Simulation summary

We ran PBE on Cr1 P1 Zr1 in Pnma and found that its volume is 15.0 Å³/atom.
We ran r2SCAN+D3 on enargite-type Cu₃PSe₄ and found that its density is 5.58 g/cm³ and its energy above competing phases is -32 meV/atom.
We ran r2SCAN on Ba1 Cs3 F5 in I4/mcm and found that its volume is 25.5 Å³/atom.
When Ca1 Cl2 O8 in Fddd is calculated with r2SCAN+rVV10, the volume is 11.6 Å³/atom. In experiments on Ca1 Cl2 O8 (Pbca), the volume is 13.46 Å³/atom (295 K, diffraction).
When Be11 C1 P6 in P1 is calculated with r2SCAN+rVV10, the net moment is 0.00 μB/atom.
We ran r2SCAN on Bi3 Br4 O4 Tl1 in Amm2 and found that its electronic permittivity by r2SCAN is 6.51.
We ran r2SCAN+rVV10 on rock-salt CsBr and found that its energy of formation is -2.02 eV/atom. As measured, CsBr (Pm-3m) has a formation enthalpy of -395 kJ/mol (298 K).
When LaMnSbO in P4/nmm (transition: Néel) is calculated with r2SCAN linear response, the Curie-Weiss temperature by linear response is -2065 K.